{"formula": "InBiV₂O₈", "sg": "P2/c, monoclinic", "case": "2/2 SL", "xc": "vdW-DF-cx", "calculated band gap [eV]": 1.42}
{"formula": "wurtzite AlN", "sg": "P63mc", "xc": "LDA", "volume [Å³ per atom]": 10.3, "observed": "volume 10.43 Å³/atom (diffraction)"}